Computed values

At the GW (G0W0@PBEsol) level, wurtzite tin carbide shows a calculated energy band gap of 1.57 eV.
According to GFN1-xTB (tight binding), alpha-silicon nitride has a volume of 11.4 Å³ per atom. Experimentally, it has a volume of 10.49 Å³/atom (diffraction).
According to GW (G0W0@PBEsol), 2H-silicon carbide (-1.5% uniaxial deformation along [11-20]) has a calculated minimum direct energy gap of 5.032 eV. In experiments on unstrained SiC (cubic, F-43m), the smallest direct gap is 6.0 eV (300 K).
At the PBEsol level, trigonal MgHgSeTe in P3m1 shows a formation enthalpy of -0.53 eV/atom.
According to HSEsol, a sheet of chromium diselenide (CrSe2) has a calculated energy band gap of 0.00 eV.
According to AM05, orthorhombic copper indium sulfide (CuInS2) in Pmn21 (remark: doubtful: it includes the strain energy of another functional's geometry) has a formation enthalpy of -0.38 eV/atom. When CuInS2 (I-42d) is measured, the formation enthalpy is -221.7 kJ/mol.
According to r2SCAN, ZrCr2MoN4 in P3m1 (remark: not the ground state) has a density of states within about 0.2 eV of the Fermi energy of 0.358 states/eV per atom, a spin polarisation in the vicinity of the Fermi level of 15.40 % and a largest local spin magnetic moment μ_spin of 2.765 μB.
According to LDA, CaNb2O6 in Pbcn (-0.75% biaxial strain in the (001) plane) has a unit-cell edge length a of 14.74 Å, a lattice parameter b of 5.596 Å, a c-axis lattice parameter of 5.182 Å, a volumetric mass density of 5.003 g/cm^3, a mean nearest-neighbor separation of 1.903 Å and a smallest first-neighbour distance of oxygen of 1.779 Å. Measurements on CaNb2O6 (Pbcn) find a = 14.926, b = 5.752, c = 5.204 Å (diffraction, on the paper's own axes). Measurements on unstrained CaNb2O6 (Pbcn) find a density of 4.76 g/cm³ (from XRD lattice parameters).
According to r2SCAN, NaBiTi2O6 in R3 has a volumetric mass density of 5.991 g/cm^3, a mean nearest-neighbor separation of 1.973 Å, a unit-cell edge length a of 5.465 Å and a c-axis lattice parameter of 13.62 Å. Measurements on Na0.5Bi0.5TiO3 (alloy, rhombohedral perovskite, R3c) find a density of 6.01 g/cm³ (ceramic, X-ray density, powder XRD Rietveld).
At the PBE level, monoclinic HfNb2N3 in P2/m (pressure: 5 GPa) shows a calculated energy band gap of 0.00 eV.
According to PBEsol, monoclinic sodium hydroxide in P21/m (+1% (001) biaxial strain) has a unit-cell edge length a of 3.441 Å, a lattice parameter b of 3.404 Å, a c-axis lattice parameter of 5.640 Å, a volumetric mass density of 2.108 g/cm^3, a mean nearest-neighbor separation of 1.416 Å and a smallest first-neighbour distance of hydrogen of 0.978 Å. In experiments on unstrained NaOH (Cmcm), the density is 2.03 g/cm³.
According to PBEsol, tetragonal VNbCN in P4/mmm (-1.2% (001) biaxial strain) has a volume of 9.6 Å³ per atom.
According to PBEsol, KScO2 in R-3m (-1.5% uniaxial strain along [1-100]) has a volume of 13.4 Å³ per atom.
According to PET-OMat-S+D3(BJ) (machine-learned potential), CuPt-ordered GaAlAs2 (-0.75% uniaxial deformation along [0001]) has a volume of 22.8 Å³ per atom.
At the PBEsol level, orthorhombic CoFe in Cmmm (+2.25% uniaxial deformation along [001]) shows a density of states within about 0.2 eV of the Fermi energy of 0.890 states/eV per atom, a mean carrier speed at the Fermi energy of 3.570 10⁵ m/s, a spin polarisation in the vicinity of the Fermi level of -60.48 %, a largest local spin magnetic moment μ_spin of 2.560 μB, a ΔE vs. the undeformed cell of 4.326 meV atom⁻¹ and a uniaxial tensile stress (negative in compression) of 6.039 GPa. As measured, unstrained Fe0.5Co0.5 (B2, Pm-3m) has an ordered moment of 3 μB (for Fe, ordered alloy, approximate value, polarised neutron diffraction).
According to PBEsol, Ga3Al5N8 in Pm has a volume of 10.8 Å³ per atom.
According to PBE0, hexagonal boron nitride (pressure: 6 GPa) has a calculated minimum direct energy gap of 5.042 eV. In the lab, BN (hexagonal (layered), P63/mmc) shows a smallest direct gap of 6.42 eV (film, 300 K, photocurrent excitation spectroscopy).
According to PBEsol, rhombohedral Li2TaNbO6 in R-3 (+0.5% uniaxial deformation along [11-20]) (remark: doubtful) has a m_h* (harmonic average over directions) of 1.693 m₀.
At the PBEsol level, orthorhombic NbCr2Si6 in C222 (-1% (001) biaxial strain) shows a volume of 12.5 Å³ per atom.
According to MACE-MPA-0 (machine-learned potential), hexagonal VCoGe in P63/mmc has an incompressibility of 186 GPa.
At the r2SCAN level, Ti4PtAl7 in Pmmm shows a volume of 15.5 Å³ per atom.
At the optB88-vdW level, elpasolite cesium silver bismuth chloride shows a softest optical mode frequency at q = 0 (negative if unstable) of -31.16 cm^-1.
According to PBEsol, M'-type dysprosium tantalate (remark: not the ground state) has a net magnetic moment μ of 0.83 Bohr magnetons per atom.
According to PBE, rock salt zirconium nitride has a volumetric mass density of 7.177 g/cm^3, a unit-cell edge length a of 4.601 Å and an average Zr-site bond length (6 nearest neighbors) of 2.300 Å. In the lab, it shows a density of 7.32 g/cm³ (theoretical density) and a = 4.56 Å (cubic, 298 K).
According to HSE06@PBE, cubic potassium iodide (KI) in Pm-3m (+0.8% (110) biaxial strain) has a calculated energy band gap of 4.29 eV. Experimentally, unstrained KI (rocksalt, Fm-3m) has a band gap of 6.0 eV.
According to B3LYP, inverse perovskite Ba3PbO has a calculated minimum direct energy gap of 0.476 eV.
According to PBE, beta-IrTi in Pm-3m has a density of states within about 0.2 eV of the Fermi energy of 1.738 states/eV per atom.
At the rigid-ion Morse (force field) level, h-magnesium oxide (-2.4% (11-20) biaxial strain, out-of-plane dimension fixed) (remark: without LO-TO splitting) shows a highest phonon wavenumber at q = 0 (without LO–TO splitting) of 669 cm^-1. Experiment gives unstrained MgO (rocksalt, Fm-3m) a highest zone-centre phonon of 396 cm⁻¹ (single crystal, 300 K, infrared spectroscopic ellipsometry).
According to PBE, trigonal MgCdZn2O4 in P3m1 has a formation enthalpy of -1.58 eV/atom.
According to SevenNet-0 (machine-learned potential), hexagonal ScAg2 in P6/mmm (pressure: 3 GPa) (remark: without LO-TO splitting) has a highest phonon wavenumber at q = 0 (without LO–TO splitting) of 177 cm^-1.
At the SevenNet-0 (machine-learned potential) level, rhombohedral Ga2Al3As4Bi in R3m shows a Hill shear modulus of 23.58 GPa, a VRH-averaged elastic modulus E of 62.05 GPa, a second-order elastic constant C11 of 90.50 GPa, a second-order elastic constant C12 of 40.53 GPa, a second-order elastic constant C13 of 36.05 GPa and a second-order elastic constant C33 of 97.86 GPa.
At the PBE level, a sheet of antimony telluride (Sb2Te3) (strained -3% along both in-plane axes) (remark: without LO-TO splitting) shows a highest phonon wavenumber at q = 0 (without LO–TO splitting) of 180 cm^-1.